Relaxed structures from a DFT study of Ni on Li's site in LiTaO3 (R3c)

They can include metastable forms and reference structures, such as a clean host or a free molecule. Learned potentials proposed many of the starting structures, and made any amorphous part.

A periodic cell (Li15NiO48Ta16, charge +2, net moment 3 μB), relaxed in HSE06 with forces of up to 0.15 eV/Å left:
80
Lattice="5.1374 -8.8982 0 -5.1374 -8.8982 0 -5.1374 -2.9661 -9.201" pbc="T T T"
Li -7.669 -16.28 -9.182
Li -2.604 -16.298 -9.179
Li -5.115 -11.913 -9.187
Ni 0.003 -11.864 -9.001
Ta -5.139 -14.831 -8.467
Ta -7.626 -10.363 -8.497
Ta -2.626 -10.325 -8.494
Ta -5.156 -6.013 -8.494
O -4.242 -19.549 -7.601
O -1.498 -11.696 -7.595
O -4.527 -4.347 -7.599
O -4.127 -16.134 -7.514
O -6.777 -15.052 -7.522
O -1.642 -15.058 -7.525
O -4.509 -13.292 -7.526
O -6.688 -11.685 -7.516
O -4.179 -10.599 -7.498
O -7.095 -8.869 -7.502
O -1.939 -8.841 -7.526
O -4.138 -7.22 -7.496
Li -5.147 -17.785 -6.92
Li -7.698 -13.352 -6.927
Li -2.577 -13.365 -6.938
Li -5.135 -8.899 -6.779
Ta -2.585 -16.317 -6.16
Ta -5.126 -11.884 -6.163
Ta -2.558 -7.402 -6.16
Ta 0.003 -11.865 -6.101
O -3.595 -17.626 -5.214
O -3.198 -14.786 -5.205
O -6.135 -13.171 -5.196
O -0.984 -13.192 -5.204
O -3.486 -12.096 -5.213
O -5.744 -10.332 -5.232
O -0.652 -10.339 -5.211
O -3.577 -8.709 -5.223
O -6.076 -7.642 -5.226
O -0.933 -7.626 -5.196
O -3.183 -5.862 -5.222
O -3.491 -3.153 -5.204
Li -5.135 -14.832 -4.624
Li -2.615 -10.38 -4.584
Li -7.675 -10.34 -4.586
Li -5.11 -5.977 -4.579
Ta -2.567 -13.378 -3.876
Ta -5.14 -8.9 -3.883
Ta -0.021 -8.887 -3.871
Ta -2.547 -4.435 -3.874
O -1.643 -18.018 -2.937
O -1.565 -14.664 -2.884
O -4.203 -13.573 -2.906
O 0.947 -13.562 -2.907
O -1.948 -11.828 -2.909
O -4.123 -10.207 -2.93
O 1 -10.195 -2.901
O -1.643 -9.104 -2.886
O -4.507 -7.357 -2.941
O 0.624 -7.368 -2.905
O -1.557 -5.749 -2.902
O -1.923 -2.916 -2.889
Li -2.588 -7.396 -2.365
Li -2.564 -16.341 -2.339
Li -5.112 -11.858 -2.348
Li -0.001 -11.873 -2.256
Ta 0.043 -14.811 -1.601
Ta -2.564 -10.43 -1.601
Ta 2.529 -10.361 -1.6
Ta 0.004 -5.935 -1.617
O -0.904 -16.228 -0.58
O -0.605 -13.311 -0.618
O -3.594 -11.7 -0.626
O 1.573 -11.666 -0.606
O -0.952 -10.602 -0.609
O -3.328 -8.894 -0.58
O 1.948 -8.824 -0.634
O -1.006 -7.26 -0.623
O -3.479 -6.16 -0.627
O 1.656 -6.139 -0.621
O -0.64 -4.389 -0.629
O -0.903 -1.566 -0.573

A periodic cell (Li15NiO48Ta16, charge -1), relaxed in HSE06 with forces of up to 0.12 eV/Å left:
80
Lattice="5.1374 -8.8982 0 -5.1374 -8.8982 0 -5.1374 -2.9661 -9.201" pbc="T T T"
Li -2.568 -16.301 -9.186
Li -2.557 -7.46 -9.154
Li -5.143 -11.877 -9.146
Ta -5.13 -14.853 -8.506
Ta -2.566 -10.428 -8.475
Ta -5.132 -5.913 -8.46
Ta -7.724 -10.375 -8.449
O -4.202 -19.465 -7.468
O -4.121 -16.145 -7.508
O -6.781 -15.048 -7.502
O -1.637 -15.035 -7.512
O -4.552 -13.31 -7.477
O -6.724 -11.685 -7.495
O -4.236 -10.585 -7.503
O -1.973 -8.876 -7.481
O -7.064 -8.848 -7.509
O -4.144 -7.237 -7.509
O -1.626 -11.7 -7.409
O -4.483 -4.446 -7.432
Li -2.611 -13.366 -6.868
Li -5.124 -8.906 -6.884
Li -0.019 -8.898 -6.855
Li -2.545 -4.462 -6.843
Ta -2.567 -16.319 -6.174
Ta -5.121 -11.859 -6.202
Ta -0.007 -11.878 -6.182
Ta -2.552 -7.408 -6.206
O -3.566 -17.612 -5.201
O -3.2 -14.775 -5.223
O -6.145 -13.157 -5.181
O -0.997 -13.173 -5.182
O -3.499 -12.074 -5.199
O -5.788 -10.34 -5.195
O -0.616 -10.336 -5.196
O -3.582 -8.697 -5.182
O -6.073 -7.623 -5.212
O -0.921 -7.633 -5.213
O -3.203 -5.894 -5.194
O -3.509 -3.172 -5.192
Li -2.566 -10.365 -4.607
Li 2.578 -10.385 -4.564
Li -5.13 -5.929 -4.584
Li -0.014 -5.926 -4.566
Ta -2.583 -13.352 -3.881
Ta -5.131 -8.928 -3.908
Ta -0.008 -8.891 -3.873
Ta -2.554 -4.462 -3.914
O -1.664 -18.007 -2.923
O -1.579 -14.649 -2.919
O -4.206 -13.559 -2.903
O 0.917 -13.554 -2.907
O -1.916 -11.829 -2.907
O -4.118 -10.238 -2.929
O 0.992 -10.195 -2.895
O -1.639 -9.114 -2.915
O -4.546 -7.392 -2.873
O 0.624 -7.362 -2.906
O -1.568 -5.761 -2.901
O -1.977 -2.932 -2.875
Li 0.021 -11.858 -2.277
Li -2.566 -7.431 -2.276
Li -0.033 -2.98 -2.273
Li 2.583 -7.4 -2.245
Ta 0.028 -14.789 -1.636
Ta -2.555 -10.429 -1.594
Ta 2.577 -10.37 -1.611
Ta -0.01 -5.934 -1.554
O -1.101 -16.066 -0.621
O -0.636 -13.294 -0.601
O -3.567 -11.695 -0.598
O 1.573 -11.664 -0.576
O -0.927 -10.6 -0.614
O -3.13 -8.867 -0.622
O 1.92 -8.861 -0.582
O -1.018 -7.234 -0.594
O -3.518 -6.161 -0.592
O 1.597 -6.14 -0.58
O -0.638 -4.39 -0.61
O -0.91 -1.698 -0.623
Ni -5.115 -8.775 -0.535

A periodic cell (Li15NiO48Ta16, charge +3), relaxed in DD-RSH-CAM with forces of up to 0.14 eV/Å left:
80
Lattice="5.1374 -8.8982 0 -5.1374 -8.8982 0 -5.1374 -2.9661 -9.201" pbc="T T T"
Li -2.635 -16.283 -9.186
Li -7.655 -16.239 -9.184
Li -5.102 -11.917 -9.199
Ni 0.006 -11.849 -8.807
Ta -5.134 -14.813 -8.475
Ta -7.601 -10.366 -8.539
Ta -2.617 -10.28 -8.537
Ta -5.182 -6.006 -8.54
O -4.304 -19.599 -7.658
O -1.403 -11.703 -7.656
O -4.555 -4.238 -7.658
O -4.117 -16.1 -7.513
O -1.628 -15.059 -7.521
O -6.755 -15.048 -7.515
O -4.524 -13.284 -7.519
O -6.676 -11.655 -7.516
O -4.113 -10.62 -7.492
O -7.153 -8.893 -7.494
O -1.954 -8.825 -7.525
O -4.133 -7.13 -7.494
Li -5.157 -17.743 -6.963
Li -2.584 -13.374 -6.948
Li -7.649 -13.33 -6.932
Li -5.132 -8.882 -6.776
Ta -2.595 -16.307 -6.159
Ta -5.108 -11.874 -6.16
Ta -2.555 -7.368 -6.159
Ta 0.005 -11.851 -6.022
O -3.621 -17.598 -5.208
O -3.173 -14.784 -5.181
O -0.969 -13.182 -5.177
O -6.137 -13.129 -5.179
O -3.477 -12.112 -5.207
O -5.71 -10.322 -5.239
O -0.66 -10.336 -5.18
O -3.59 -8.662 -5.234
O -6.093 -7.653 -5.233
O -0.954 -7.624 -5.174
O -3.16 -5.826 -5.216
O -3.491 -3.126 -5.178
Li -5.134 -14.813 -4.673
Li -2.645 -10.36 -4.59
Li -7.65 -10.301 -4.598
Li -5.096 -5.989 -4.593
Ta -2.561 -13.373 -3.854
Ta -5.135 -8.882 -3.888
Ta -0.03 -8.868 -3.855
Ta -2.538 -4.412 -3.852
O -1.633 -18.018 -2.952
O -4.521 -7.338 -2.954
O -1.564 -14.648 -2.851
O -4.195 -13.57 -2.89
O 0.972 -13.573 -2.875
O -1.976 -11.82 -2.877
O -4.105 -10.178 -2.949
O 1.015 -10.145 -2.871
O -1.636 -9.091 -2.852
O 0.611 -7.349 -2.89
O -1.542 -5.721 -2.887
O -1.924 -2.902 -2.858
Li -2.566 -16.345 -2.414
Li -5.092 -11.83 -2.415
Li -2.6 -7.37 -2.407
Li 0.002 -11.849 -2.239
Ta 0.061 -14.827 -1.591
Ta -2.599 -10.413 -1.594
Ta 2.553 -10.312 -1.593
Ta 0.007 -5.92 -1.643
O -0.571 -13.329 -0.602
O -3.619 -11.683 -0.637
O 1.584 -11.606 -0.596
O -0.991 -10.602 -0.598
O 1.965 -8.785 -0.643
O -1.005 -7.247 -0.618
O -3.462 -6.17 -0.639
O 1.656 -6.123 -0.612
O -0.64 -4.376 -0.62
O -0.814 -16.304 -0.51
O -3.447 -8.906 -0.511
O -0.862 -1.433 -0.509

A periodic cell (Li15NiO48Ta16, charge +3), relaxed in DD-RSH-CAM with forces of up to 0.26 eV/Å left:
80
Lattice="5.1374 -8.8982 0 -5.1374 -8.8982 0 -5.1374 -2.9661 -9.201" pbc="T T T"
Li -2.706 -16.342 -9.161
Li -7.666 -16.204 -9.159
Li -5.016 -11.949 -9.163
Ni 0.001 -11.842 -9.037
Ta -7.497 -10.355 -8.621
Ta -5.241 -6.111 -8.606
Ta -5.139 -14.812 -8.478
Ta -2.609 -10.255 -8.546
O -1.35 -11.648 -7.56
O -4.227 -19.464 -7.461
O -4.128 -16.095 -7.506
O -1.646 -15.067 -7.511
O -6.756 -15.038 -7.509
O -4.522 -13.281 -7.52
O -6.675 -11.645 -7.503
O -4.116 -10.628 -7.497
O -7.146 -8.875 -7.515
O -1.943 -8.815 -7.506
O -4.123 -7.145 -7.51
O -4.573 -4.346 -7.529
Li -5.203 -17.628 -6.872
Li -2.619 -13.433 -6.927
Li -7.507 -13.318 -6.862
Li -5.129 -8.891 -6.745
Ta -2.59 -16.323 -6.165
Ta -5.101 -11.846 -6.167
Ta -2.575 -7.379 -6.168
Ta -0.076 -11.831 -5.991
O -3.631 -17.608 -5.215
O -3.183 -14.78 -5.196
O -6.147 -13.129 -5.216
O -3.485 -12.103 -5.195
O -5.709 -10.312 -5.229
O -3.6 -8.66 -5.226
O -6.098 -7.656 -5.225
O -0.95 -7.631 -5.194
O -3.165 -5.83 -5.223
O -3.52 -3.135 -5.19
O -0.988 -13.201 -5.14
O -0.707 -10.334 -5.108
Li -5.146 -14.814 -4.841
Li -7.666 -10.324 -4.595
Li -2.664 -10.35 -4.562
Li -5.106 -5.989 -4.591
Ta -2.56 -13.362 -3.858
Ta -5.144 -8.876 -3.878
Ta -2.559 -4.408 -3.875
Ta -0.028 -8.882 -3.847
O -4.538 -7.325 -2.953
O -1.627 -18.03 -2.927
O -1.574 -14.635 -2.863
O 0.969 -13.556 -2.892
O -4.209 -13.53 -2.877
O -1.979 -11.819 -2.878
O -4.097 -10.151 -2.926
O 1.009 -10.149 -2.873
O 0.662 -7.353 -2.896
O -1.546 -5.737 -2.902
O -1.929 -2.904 -2.898
O -1.627 -9.074 -2.848
Li -5.127 -11.749 -2.471
Li -2.65 -7.413 -2.487
Li -2.48 -16.358 -2.409
Li 0.001 -11.853 -2.211
Ta 0.037 -5.926 -1.728
Ta 0.033 -14.791 -1.592
Ta -2.567 -10.409 -1.579
Ta 2.548 -10.364 -1.586
O -0.93 -16.161 -0.597
O -0.59 -13.287 -0.615
O -3.613 -11.651 -0.601
O 1.564 -11.648 -0.607
O -0.953 -10.593 -0.603
O -3.279 -8.857 -0.552
O 2.02 -8.835 -0.59
O -0.92 -7.262 -0.611
O -3.489 -6.184 -0.619
O 1.637 -6.114 -0.584
O -0.688 -4.465 -0.603
O -0.901 -1.641 -0.577

A periodic cell (Li15NiO48Ta16, charge +2, net moment 1 μB), relaxed in DD-RSH-CAM with forces of up to 0.26 eV/Å left:
80
Lattice="5.1374 -8.8982 0 -5.1374 -8.8982 0 -5.1374 -2.9661 -9.201" pbc="T T T"
Li -7.662 -16.273 -9.187
Li -2.608 -16.296 -9.192
Li -5.106 -11.916 -9.199
Ni 0.019 -11.872 -8.895
Ta -5.139 -14.832 -8.479
Ta -7.611 -10.374 -8.544
Ta -2.62 -10.296 -8.536
Ta -5.136 -5.995 -8.467
O -4.272 -19.605 -7.653
O -1.432 -11.699 -7.657
O -4.125 -16.12 -7.518
O -6.761 -15.07 -7.518
O -1.63 -15.084 -7.523
O -4.53 -13.297 -7.526
O -6.688 -11.669 -7.524
O -4.142 -10.627 -7.506
O -7.142 -8.901 -7.504
O -1.95 -8.85 -7.52
O -4.128 -7.227 -7.496
O -4.519 -4.41 -7.511
Li -2.576 -13.371 -6.956
Li -5.152 -17.784 -6.928
Li -7.68 -13.362 -6.917
Li -5.137 -8.911 -6.801
Ta -2.591 -16.316 -6.168
Ta -5.124 -11.882 -6.172
Ta -2.557 -7.401 -6.158
Ta 0.014 -11.903 -6.075
O -3.608 -17.615 -5.216
O -3.188 -14.795 -5.201
O -1 -13.186 -5.191
O -6.142 -13.147 -5.197
O -3.488 -12.111 -5.223
O -0.628 -10.36 -5.212
O -5.723 -10.335 -5.239
O -3.58 -8.692 -5.219
O -6.095 -7.662 -5.231
O -0.947 -7.647 -5.187
O -3.158 -5.863 -5.211
O -3.489 -3.146 -5.187
Li -5.144 -14.833 -4.638
Li -2.613 -10.377 -4.595
Li -7.663 -10.331 -4.582
Li -5.111 -5.982 -4.59
Ta -2.581 -13.372 -3.873
Ta -5.135 -8.899 -3.889
Ta -0.015 -8.888 -3.861
Ta -2.55 -4.43 -3.859
O -1.63 -18.03 -2.941
O -1.563 -14.637 -2.897
O -4.207 -13.582 -2.905
O 0.957 -13.563 -2.913
O -1.977 -11.83 -2.898
O -4.116 -10.193 -2.937
O 1.018 -10.17 -2.886
O -1.632 -9.12 -2.877
O -4.528 -7.352 -2.95
O 0.605 -7.366 -2.901
O -1.552 -5.735 -2.897
O -1.929 -2.918 -2.873
Li -2.599 -7.392 -2.383
Li -2.557 -16.333 -2.35
Li 0.003 -11.862 -2.261
Li -5.109 -11.848 -2.34
Ta 0.024 -14.825 -1.595
Ta -2.584 -10.428 -1.599
Ta 2.563 -10.35 -1.584
Ta -0.01 -5.909 -1.623
O -0.959 -16.153 -0.607
O -0.582 -13.298 -0.626
O -3.604 -11.692 -0.623
O 1.582 -11.632 -0.595
O -0.979 -10.607 -0.604
O -3.37 -8.908 -0.56
O 1.961 -8.817 -0.64
O -1.016 -7.257 -0.634
O -3.489 -6.179 -0.638
O 1.626 -6.134 -0.613
O -0.625 -4.387 -0.62
O -0.88 -1.525 -0.546

A periodic cell (Li15NiO48Ta16, charge +2, net moment 3 μB), relaxed in DD-RSH-CAM with forces of up to 0.11 eV/Å left:
80
Lattice="5.1374 -8.8982 0 -5.1374 -8.8982 0 -5.1374 -2.9661 -9.201" pbc="T T T"
Li -7.669 -16.277 -9.191
Li -2.603 -16.293 -9.186
Li -5.115 -11.915 -9.196
Ni 0.002 -11.863 -8.983
Ta -5.139 -14.832 -8.474
Ta -7.631 -10.362 -8.502
Ta -2.623 -10.328 -8.496
Ta -5.152 -6.008 -8.494
O -4.24 -19.567 -7.61
O -1.481 -11.686 -7.607
O -4.548 -4.341 -7.607
O -4.122 -16.115 -7.512
O -6.766 -15.067 -7.521
O -1.629 -15.072 -7.521
O -4.529 -13.295 -7.524
O -6.685 -11.669 -7.516
O -4.164 -10.616 -7.497
O -7.117 -8.874 -7.5
O -1.953 -8.846 -7.524
O -4.132 -7.203 -7.492
Li -2.581 -13.366 -6.951
Li -5.149 -17.78 -6.928
Li -7.702 -13.356 -6.937
Li -5.133 -8.9 -6.787
Ta -2.586 -16.316 -6.163
Ta -5.128 -11.886 -6.165
Ta -2.555 -7.403 -6.161
Ta 0.002 -11.861 -6.095
O -3.602 -17.608 -5.211
O -3.18 -14.79 -5.2
O -6.144 -13.154 -5.193
O -0.992 -13.174 -5.201
O -3.501 -12.111 -5.208
O -5.727 -10.334 -5.234
O -0.633 -10.34 -5.209
O -3.582 -8.694 -5.222
O -6.087 -7.656 -5.226
O -0.944 -7.639 -5.189
O -3.166 -5.865 -5.218
O -3.503 -3.167 -5.196
Li -5.135 -14.832 -4.634
Li -2.615 -10.38 -4.594
Li -7.674 -10.338 -4.593
Li -5.111 -5.978 -4.585
Ta -2.568 -13.376 -3.875
Ta -5.139 -8.901 -3.886
Ta -0.016 -8.888 -3.867
Ta -2.547 -4.435 -3.87
O -1.634 -18.032 -2.939
O -1.559 -14.647 -2.882
O -4.194 -13.588 -2.901
O 0.959 -13.581 -2.9
O -1.969 -11.829 -2.904
O -4.116 -10.191 -2.932
O 1.011 -10.18 -2.893
O -1.63 -9.118 -2.882
O -4.522 -7.36 -2.941
O 0.607 -7.372 -2.897
O -1.548 -5.736 -2.899
O -1.938 -2.921 -2.883
Li -5.111 -11.855 -2.356
Li -2.59 -7.396 -2.378
Li -2.556 -16.344 -2.343
Li 0 -11.877 -2.261
Ta 0.045 -14.821 -1.6
Ta -2.572 -10.424 -1.601
Ta 2.54 -10.355 -1.596
Ta 0.003 -5.931 -1.616
O -0.891 -16.237 -0.578
O -0.587 -13.319 -0.616
O -3.601 -11.686 -0.628
O 1.572 -11.647 -0.602
O -0.969 -10.615 -0.606
O -3.343 -8.902 -0.572
O 1.961 -8.825 -0.632
O -1.016 -7.243 -0.618
O -3.486 -6.171 -0.629
O 1.648 -6.154 -0.615
O -0.621 -4.389 -0.625
O -0.901 -1.547 -0.567

A periodic cell (Li15NiO48Ta16, charge -1), relaxed in DD-RSH-CAM with forces of up to 0.12 eV/Å left:
80
Lattice="5.1374 -8.8982 0 -5.1374 -8.8982 0 -5.1374 -2.9661 -9.201" pbc="T T T"
Li -5.229 -11.864 -9.157
Li -2.561 -7.476 -9.171
Li -7.613 -7.328 -9.159
Ta -7.877 -10.354 -8.559
Ta -5.154 -14.88 -8.486
Ta -5.128 -5.875 -8.465
Ta -2.611 -10.416 -8.436
O -4.145 -16.107 -7.453
O -6.78 -15.076 -7.51
O -1.624 -15.046 -7.519
O -4.578 -13.303 -7.526
O -6.749 -11.618 -7.527
O -4.252 -10.596 -7.502
O -1.977 -8.871 -7.502
O -7.123 -8.834 -7.505
O -4.138 -7.209 -7.503
O -4.501 -4.403 -7.454
O -1.615 -11.663 -7.419
O -4.181 -19.407 -7.31
Li -5.185 -8.903 -6.953
Li -2.562 -4.427 -6.876
Li -2.618 -13.356 -6.841
Li -0.046 -8.867 -6.797
Ta -2.554 -16.374 -6.208
Ta -5.198 -11.876 -6.21
Ta -0.007 -11.851 -6.166
Ta -2.591 -7.419 -6.179
O -3.578 -17.599 -5.175
O -3.17 -14.8 -5.213
O -6.193 -13.169 -5.236
O -1.02 -13.156 -5.188
O -3.569 -12.122 -5.221
O -5.776 -10.344 -5.191
O -0.635 -10.348 -5.155
O -3.585 -8.732 -5.218
O -6.075 -7.653 -5.21
O -0.955 -7.663 -5.206
O -3.185 -5.906 -5.2
O -3.537 -3.209 -5.156
Li -2.593 -10.431 -4.646
Li 2.547 -10.405 -4.595
Li -0.019 -5.934 -4.562
Li 0.003 -14.834 -4.523
Ta -2.574 -13.437 -3.895
Ta -5.151 -8.92 -3.902
Ta 0.005 -8.903 -3.859
Ta -2.581 -4.452 -3.863
O -4.49 -7.355 -2.98
O -1.616 -18.013 -2.885
O -1.53 -14.632 -2.884
O -4.191 -13.591 -2.9
O 0.963 -13.617 -2.891
O -1.946 -11.844 -2.934
O -4.121 -10.194 -2.913
O 1.02 -10.199 -2.895
O -1.617 -9.135 -2.892
O 0.613 -7.379 -2.892
O -1.532 -5.75 -2.934
O -1.959 -2.929 -2.895
Li -2.486 -7.439 -2.357
Li 0.018 -11.949 -2.294
Li -0.013 -3.003 -2.282
Li 2.573 -7.382 -2.241
Ta -2.531 -10.49 -1.644
Ta 2.563 -10.377 -1.557
Ta 0.114 -14.929 -1.52
Ta -0.023 -5.938 -1.542
O -1.171 -16.141 -0.641
O -3.575 -11.681 -0.604
O 1.563 -11.673 -0.588
O -0.939 -10.659 -0.628
O -3.124 -8.91 -0.636
O 1.913 -8.884 -0.574
Ni -4.873 -8.372 -0.564
O -1.043 -7.224 -0.616
O 1.588 -6.167 -0.569
O -3.326 -5.903 -0.607
O -0.591 -4.381 -0.608
O -0.934 -1.696 -0.61
O -0.58 -13.378 -0.547

A periodic cell (Li15NiO48Ta16, charge -1), relaxed in DD-RSH-CAM with forces of up to 0.20 eV/Å left:
80
Lattice="5.1374 -8.8982 0 -5.1374 -8.8982 0 -5.1374 -2.9661 -9.201" pbc="T T T"
Li -5.148 -11.87 -9.146
Li -2.563 -7.461 -9.148
Ta -5.165 -14.872 -8.506
Ta -7.719 -10.37 -8.451
Ta -2.554 -10.407 -8.471
Ta -5.132 -5.92 -8.462
O -4.183 -19.483 -7.46
O -4.116 -16.12 -7.497
O -6.78 -15.048 -7.475
O -1.619 -15.047 -7.498
O -4.549 -13.302 -7.496
O -6.71 -11.67 -7.505
O -4.229 -10.602 -7.505
O -1.974 -8.862 -7.484
O -7.074 -8.847 -7.508
O -4.132 -7.23 -7.508
O -1.611 -11.671 -7.409
O -4.506 -4.443 -7.442
Li -2.612 -13.351 -6.868
Li -5.128 -8.92 -6.905
Li -0.016 -8.894 -6.853
Li -2.553 -4.452 -6.855
Ta -2.563 -16.308 -6.176
Ta -5.126 -11.876 -6.203
Ta -0.003 -11.872 -6.188
Ta -2.568 -7.408 -6.181
O -3.578 -17.589 -5.202
O -3.175 -14.772 -5.216
O -6.153 -13.161 -5.209
O -1.003 -13.144 -5.184
O -3.51 -12.093 -5.2
O -5.764 -10.355 -5.206
O -0.597 -10.33 -5.198
O -3.581 -8.704 -5.197
O -6.085 -7.642 -5.198
O -0.94 -7.645 -5.202
O -3.186 -5.897 -5.198
O -3.504 -3.186 -5.206
Li 0.012 -14.827 -4.558
Li -2.561 -10.381 -4.621
Li -0.026 -5.928 -4.564
Li -2.557 -1.488 -4.58
Ta -2.573 -13.348 -3.878
Ta -5.132 -8.917 -3.892
Ta -0.004 -8.894 -3.876
Ta -2.566 -4.439 -3.892
O -1.646 -18.035 -2.913
O -1.557 -14.637 -2.922
O -4.191 -13.569 -2.906
O 0.943 -13.557 -2.942
O -1.932 -11.826 -2.905
O -4.111 -10.214 -2.918
O 1.001 -10.196 -2.902
O -1.624 -9.125 -2.912
O -4.542 -7.425 -2.888
O 0.606 -7.368 -2.906
O -1.562 -5.735 -2.903
O -1.958 -2.918 -2.895
Li 0.008 -11.876 -2.285
Li -2.565 -7.435 -2.307
Li -0.023 -2.972 -2.27
Li 2.607 -7.403 -2.227
Ta 0.026 -14.789 -1.629
Ta -2.551 -10.414 -1.592
Ta 2.55 -10.383 -1.59
Ta -0.005 -5.933 -1.56
O -1.151 -16.06 -0.601
O -0.648 -13.256 -0.559
O -3.578 -11.666 -0.594
O 1.558 -11.677 -0.605
O -0.938 -10.594 -0.607
O -3.113 -8.857 -0.624
O 1.933 -8.878 -0.585
O -1.024 -7.211 -0.596
O -3.53 -6.168 -0.574
O 1.58 -6.153 -0.571
O -0.614 -4.397 -0.605
O -0.946 -1.733 -0.617
Ni -5.134 -8.803 -0.532
Li -2.574 -4.455 -0.017

A periodic cell (Li15NiO48Ta16, charge +2, atomic moments summing to 1 μB), relaxed in r2SCAN:
80
Lattice="5.1374 -8.8982 0 -5.1374 -8.8982 0 -5.1374 -2.9661 -9.201" pbc="T T T"
Li -7.673 -16.284 -9.174
Li -2.623 -16.315 -9.177
Li -5.12 -11.918 -9.17
Ni -0.009 -11.872 -8.883
Ta -5.14 -14.832 -8.481
Ta -7.615 -10.384 -8.534
Ta -2.627 -10.35 -8.476
Ta -5.175 -6.015 -8.535
O -4.296 -19.568 -7.654
O -4.534 -4.299 -7.651
O -4.127 -16.153 -7.526
O -6.787 -15.037 -7.525
O -1.651 -15.045 -7.528
O -4.5 -13.294 -7.528
O -6.698 -11.71 -7.518
O -1.574 -11.705 -7.508
O -4.216 -10.58 -7.503
O -7.095 -8.884 -7.512
O -1.941 -8.836 -7.532
O -4.149 -7.204 -7.505
Li -5.152 -17.783 -6.933
Li -2.593 -13.367 -6.895
Li -7.695 -13.342 -6.91
Li -5.149 -8.892 -6.787
Ta -2.587 -16.32 -6.172
Ta -5.129 -11.887 -6.162
Ta -2.561 -7.399 -6.169
Ta -0.025 -11.87 -6.077
O -3.599 -17.654 -5.234
O -3.211 -14.793 -5.207
O -6.14 -13.185 -5.194
O -0.967 -13.237 -5.198
O -3.476 -12.1 -5.216
O -5.766 -10.341 -5.228
O -0.675 -10.336 -5.207
O -3.579 -8.72 -5.235
O -6.069 -7.643 -5.236
O -0.925 -7.613 -5.203
O -3.207 -5.854 -5.228
O -3.492 -3.144 -5.211
Li -2.54 -19.243 -4.574
Li -5.135 -14.825 -4.616
Li -2.619 -10.379 -4.571
Li -5.112 -5.993 -4.562
Ta -2.557 -13.375 -3.867
Ta -5.139 -8.905 -3.886
Ta -0.017 -8.885 -3.881
Ta -2.558 -4.443 -3.864
O -1.656 -18.008 -2.944
O -1.574 -14.694 -2.874
O -4.211 -13.556 -2.908
O 0.935 -13.564 -2.893
O -1.916 -11.836 -2.923
O -4.113 -10.227 -2.949
O 1.003 -10.201 -2.901
O -1.642 -9.098 -2.903
O -4.495 -7.362 -2.947
O 0.646 -7.36 -2.914
O -1.56 -5.768 -2.904
O -1.912 -2.916 -2.887
Li -5.103 -11.848 -2.356
Li -2.592 -7.414 -2.329
Li 2.568 -7.449 -2.319
Li 0.001 -11.868 -2.244
Ta 0.032 -14.842 -1.589
Ta -2.57 -10.412 -1.601
Ta 2.538 -10.355 -1.601
Ta 0.022 -5.936 -1.626
O -0.879 -16.294 -0.556
O -0.623 -13.337 -0.607
O -3.598 -11.712 -0.642
O 1.585 -11.68 -0.61
O -0.93 -10.612 -0.627
O -3.264 -8.881 -0.617
O 1.927 -8.82 -0.633
O -0.979 -7.273 -0.622
O -3.462 -6.161 -0.641
O 1.669 -6.132 -0.624
O -0.669 -4.382 -0.645
O -0.882 -1.505 -0.565
